Computed values

PET-OMAD-S (machine-learned potential) predicts that In2Zn5 (space group R-3m) (remark: without LO-TO splitting) has a top optical phonon of 189 cm⁻¹.
PBEsol predicts that BiNbO4 (space group Cmc21) (remark: without LO-TO splitting) has a top optical phonon of 858 cm⁻¹. When BiNbO4 (Pnna) is measured, the highest zone-centre phonon is 894 cm⁻¹ (powder, Raman scattering at room temperature).
MACE-MPA-0 (machine-learned potential) predicts that orthorhombic AsGeRh2 (space group Pmc21) (remark: without LO-TO splitting) has a top optical phonon of 239 cm⁻¹.
rVV10 gives monoclinic NbSe4V (space group Pm) (remark: without LO-TO splitting) a top optical phonon of 292 cm⁻¹.
HSE06 predicts that AlBN2 (space group R3m) (remark: without LO-TO splitting) has a top optical phonon of 1049 cm⁻¹.
PET-OMat-S (machine-learned potential) predicts that monoclinic HgMn2PbTe4 (space group C2/m) (remark: without LO-TO splitting) has a top optical phonon of 179 cm⁻¹.
MACE-MPA-0 (machine-learned potential) predicts that HfPtO4 (space group I41md) (remark: without LO-TO splitting) has a top optical phonon of 717 cm⁻¹.
PBEsol predicts that trigonal AuCuNiSn2 (space group P3m1) (remark: without LO-TO splitting) has a top optical phonon of 216 cm⁻¹.
PBEsol gives orthorhombic Cu5Ta (space group Cmmm) (remark: without LO-TO splitting) a top optical phonon of 228 cm⁻¹.
HSE06 gives tetragonal AgAuHf (space group I4mm) (remark: without LO-TO splitting) a top optical phonon of 168 cm⁻¹.
SevenNet-l3i5 (machine-learned potential) gives orthorhombic Ir5Pt (space group Cmmm) (remark: without LO-TO splitting) a top optical phonon of 183 cm⁻¹.
PBEsol predicts that Mo6RhPd (space group Pm-3) (remark: without LO-TO splitting) has a top optical phonon of 269 cm⁻¹.
MACE-MPA-0 (machine-learned potential) predicts that orthorhombic Cu3Pd3V2 (space group Fmmm) (remark: without LO-TO splitting) has a top optical phonon of 233 cm⁻¹.
PET-MAD-S 1.6+D3(BJ) (machine-learned potential) gives C11H24Cl6Tl2Te2 (space group P-1) (remark: without LO-TO splitting) a top optical phonon of 3135 cm⁻¹.
SevenNet-l3i5 (machine-learned potential) predicts that orthorhombic La4NbSSe2 (space group Fmmm) (remark: without LO-TO splitting) has a top optical phonon of 233 cm⁻¹.
PET-OMat-S (machine-learned potential) gives cubic CuIrRuZn (space group F-43m) (remark: without LO-TO splitting) a top optical phonon of 196 cm⁻¹.
MACE-MPA-0 (machine-learned potential) gives trigonal HfMnO9Sr3Ti (space group P3m1) (remark: without LO-TO splitting) a top optical phonon of 770 cm⁻¹.
BLYP predicts that In2O6BrCl (space group R3m) (remark: without LO-TO splitting) has a top optical phonon of 765 cm⁻¹.
HSE06 predicts that monoclinic Ca5In (space group C2/m) (remark: without LO-TO splitting) has a top optical phonon of 167 cm⁻¹.
SevenNet-0 (machine-learned potential) gives tetragonal Au6GeIn (space group I4/mmm) (remark: without LO-TO splitting) a top optical phonon of 139 cm⁻¹.
Stillinger-Weber (force field) predicts that tetragonal ordered Cd0.2Hg0.8S (space group I-4) (remark: without LO-TO splitting) has a top optical phonon of 357 cm⁻¹.
PET-OMat-S (machine-learned potential) predicts that orthorhombic Ag2Co5Cu (space group Cmmm) (remark: without LO-TO splitting) has a top optical phonon of 261 cm⁻¹.
B3LYP gives LiScNiSi (space group F-43m) (remark: without LO-TO splitting) a top optical phonon of 431 cm⁻¹.
PET-OMAD-S (machine-learned potential) gives trigonal PdSeSnTe3 (space group P3m1) (remark: without LO-TO splitting) a top optical phonon of 183 cm⁻¹.